Calculated properties

We ran DFT-PBEsol on BaZnGa in C2/m and found that its average volume per atom is 24 Å³ per atom.

We ran HSE12s on Sr4As2ClBr in P2/m and found that its average volume per atom is 32 Å³ per atom.

We ran DFT (LDA) on magnesium bromide in R-3m and found that its average volume per atom is 25 Å³ per atom.

We ran PET-OMat-S (machine-learned potential) on BaCrNiAs2 in I-4m2 and found that its average volume per atom is 21 Å³ per atom.

We ran SevenNet-l3i5 (machine-learned potential) on V2Ru2PtAu3 in Fmmm and found that its average volume per atom is 15 Å³ per atom.

We ran DFT-PBEsol on Li2MgZnAs2 in P-4m2 and found that its average volume per atom is 18 Å³ per atom.

We ran r2SCAN+SOC on ScCu4Cd in F-43m ((110) biaxial strain, ε = -2.4%) and found that its average volume per atom is 14 Å³ per atom.

When Fe3Ir in Pm-3n is calculated with r2SCAN-L, the average volume per atom is 13 Å³ per atom.

We ran r2SCAN+D3(BJ) on Ge2S3Se in P-3m1 and found that its average volume per atom is 21 Å³ per atom.

When MgZnTl2F6 in Fm-3m is calculated with DFT-HSE06, the average volume per atom is 14 Å³ per atom.

We ran DFT-r2SCAN on MgCoSb in F-43m and found that its average volume per atom is 18 Å³ per atom.

When lanthanum tantalate in I4_1/a is calculated with DFT-r2SCAN, the average volume per atom is 14 Å³ per atom. Measurements on LaTaO4 (Cmc21) find a volume of 13.70 Å³/atom (diffraction).

When Ba3B2Sn3O12 in P-62m is calculated with DFT-r2SCAN, the average volume per atom is 14 Å³ per atom.

We ran DFT-HSE06 on CoAl in P213 and found that its average volume per atom is 12 Å³ per atom.

When TiFeIrZn in F-43m is calculated with MACE-MPA-0 (machine-learned potential), the average volume per atom is 14 Å³ per atom.

When Ta2V3Mn in R-3m is calculated with PET-OMat-S (machine-learned potential), the average volume per atom is 15 Å³ per atom.

We ran r2SCAN+rVV10 on SrFe2SiP in I4mm and found that its average volume per atom is 16 Å³ per atom.

When RbK2LaBr6 in R3 is calculated with vdW-DF2, the average volume per atom is 43 Å³ per atom.

When Ga2InAsSb2 in Imm2 is calculated with r2SCAN+rVV10+SOC, the average volume per atom is 28 Å³ per atom.

We ran PBE0 on Mg2AuGaS4 in I-42m and found that its average volume per atom is 22 Å³ per atom.

We ran DFT-HSE06 on GaAlB3N5 in R3m (under an applied pressure of 10 GPa) and found that its average volume per atom is 8 Å³ per atom.

When L21 ZrPd2Al ((001) biaxial strain, ε = +3%) is calculated with DFT-HSE06, the average volume per atom is 17 Å³ per atom.

When Cd2Hg3STe4 in Cm (uniaxially strained by -2.4% along [010]) is calculated with Stillinger-Weber (force field), the average volume per atom is 32 Å³ per atom.

When InGaAsP in R3m is calculated with GFN1-xTB (tight binding), the average volume per atom is 25 Å³ per atom.

When zincblende gallium arsenide is calculated with r2SCAN+D3(BJ), the average volume per atom is 23 Å³ per atom. In experiments on it, the volume is 22.59 Å³/atom (diffraction).

We ran r2SCAN+D4 on ordered Ga0.2Al0.8Sb in Imm2 and found that its average volume per atom is 29 Å³ per atom.

When Zr2InN in P6_3/mmc ((0001) biaxial strain, ε = +1.5%) is calculated with OFR2, the average volume per atom is 17 Å³ per atom.

When CsKRb2Li4Te4 in I4mm ((001) biaxial strain, ε = -0.75%) is calculated with DFT-PBEsol, the average volume per atom is 31 Å³ per atom.

When Cu3Mn in R-3m is calculated with DFT-HSE06 (remark: not the ground state), the average volume per atom is 13 Å³ per atom.

When PdNiCuIn in I-4m2 is calculated with MACE-MPA-0 (machine-learned potential), the average volume per atom is 15 Å³ per atom.

We ran GFN1-xTB (tight binding) on InGa3N3As in Cm and found that its average volume per atom is 16 Å³ per atom.

We ran DFT-r2SCAN on Sc4Se4TeS in C2/m and found that its average volume per atom is 25 Å³ per atom.